Task: estimate the vdW-DF-C09 result for neutral sulfur on the silver site in orthorhombic SrLaAgS2Te [Cmcm] (36 atoms per supercell, pure elements as reference) (remark: doubtful: it includes the strain energy of another functional's geometry).
Answer: formation energy 1.1 eV

Task: estimate the HSE result for the (010) monoclinic Ba3Al2Ge4 surface [C2/m] (8.7 Å slab) (remark: doubtful).
Answer: computed smallest direct gap 0.239 eV

Q: What does rVV10 give for hexagonal Ti5Si3 [P6_3/mcm]?
A: The density of states within about 0.4 eV of the Fermi level is 0.724 states/eV per atom.

Task: estimate the GGA-PBEsol result for orthorhombic Ag3SeF2 [Immm].
Answer: volume 16 Å³/atom

Q: What does HSE12s give for the (11-20) trigonal BaIrPdO6 surface [P312] (7.8 Å slab)?
A: The net magnetic moment is 0.0 μB/atom.

Q: What does r2SCAN+SOC give for an indium atom occupying a magnesium lattice site in tetragonal Mg4YPt2 [P4_2/mnm] (1 in every 32 substituted) (remark: doubtful: it includes the strain energy of another functional's geometry)?
A: The substitution energy is -0.2 eV.

Q: What does rev-vdW-DF2 give for the (010) orthorhombic YRh2Bi2 surface [Pmmn] (4.7 Å slab) (remark: doubtful: it includes the strain energy of another functional's geometry)?
A: The surface energy is 0.9 J/m2.

Task: estimate the r²SCAN result for neutral titanium on the zirconium site (site 3 of 3) in monoclinic Zr5TiN6 [C2/m] (36-atom supercell).
Answer: mean outward shift of the defect site's first shell of neighbours -0.044 Å and largest shift of a host atom 0.051 Å

Q: What does HSE give for the (001) surface of CaV2O6 [C2/c] (8.3 Å film)?
A: The electron affinity is 3.6 eV.

Task: estimate the GGA-PBEsol result for the (11-20) rhombohedral RuCo3Cu surface [R3m] (3.8 Å slab).
Answer: net magnetic moment 1.1 μB/atom

Q: What does GGA-PBEsol give for the (100) orthorhombic Mg8Pd2Sn3 surface [Cmmm] (8.7 Å slab)?
A: The surface energy is 0.6 J/m2.

Task: estimate the GGA-PBEsol result for a neutral iron vacancy defect (next to 8 Fe) in tetragonal Fe6AlSn [P4/mmm] (32-atom supercell).
Answer: mean outward shift of the defect site's first shell of neighbours -0.101 Å and largest shift of a host atom 0.106 Å

Task: estimate the r²SCAN result for Mg2Ti3AlS8 [R-3m].
Answer: lattice constant a 7.262 Å and lattice constant c 18.09 Å

Task: estimate the GGA-PBEsol result for a europium atom occupying a barium lattice site in orthorhombic BaFeNiP2 [Imm2] (1 in every 6 substituted).
Answer: density of states within about 0.4 eV of the Fermi level 0.775 states/eV per atom, spin polarisation near the Fermi level 13.63 %, net spin moment of the cell 6.983 μB and largest spin moment on one atom 6.799 μB

Q: What does LDA give for orthorhombic FeB [Pnma]?
A: The density of states within about 0.4 eV of the Fermi level is 0.812 states/eV per atom, the spin polarisation near the Fermi level is -66.55 % and the largest spin moment on one atom is 1.161 μB.
When it is measured, the ordered moment is 1.1 μB (for Fe, 4 K, magnetisation).

Q: What does LDA give for the (100) tetragonal BaCu2Sb2 surface [P4/nmm] (9.3 Å slab)?
A: The density of states within about 0.2 eV of the Fermi level is 0.441 states/eV per atom.